rVV10 predicts that C7H11NO4 in P2_1, monoclinic has an average volume per atom of 7.9 Å³ per atom. Measurements on C7H11NO4 (P21) find a volume of 8.09 Å³/atom (100 K, diffraction).